crystal, symmetry, functional, result, observed
Bi2Fe4O9, "Pbam, orthorhombic", HSEsol, m_spin(Fe) 3.96 Bohr magnetons; m_spin(O) 0.18 Bohr magnetons, "ordered moment = 3.52 μB (single crystal, for Fe, 15 K, single-crystal neutron diffraction)"
La4FeSb2Se10, "Pbcm, orthorhombic", HSEsol, m_spin(Fe) 3.37 Bohr magnetons, -
FeSi2, Cmce, rev-vdW-DF2, m_spin(Fe) 0.00 Bohr magnetons, -
L12-ordered Fe3Pt, -, BEEF-vdW, m_spin(Fe) 2.86 Bohr magnetons; m_spin(Pt) 0.41 Bohr magnetons, "ordered moment = 2.7 μB (for Fe), ordered moment = 0.5 μB (ordered fcc, for Pt)"
BaFeF4, "Cmc2_1, orthorhombic", PBE+U, m_spin(Fe) 3.40 Bohr magnetons, "ordered moment = 4.1 μB (for Fe, 4.2 K)"
barium ferrite, "P6_3/mmc, hexagonal", GGA-PBEsol, m_spin(Fe) 3.08 Bohr magnetons; m_spin(O) 0.11 Bohr magnetons, "ordered moment = 4.27 μB (single crystal, for Fe, 4 K, single-crystal neutron diffraction)"
iron(II) chromite, "Fd-3m, cubic", PBE+U, m_spin(Fe) 3.30 Bohr magnetons; m_spin(Cr) 2.48 Bohr magnetons, -
calcite-type ferric borate, "R-3c, rhombohedral", B3LYP, m_spin(Fe) 4.04 Bohr magnetons, "ordered moment = 4.7 μB (for Fe, at 77 K)"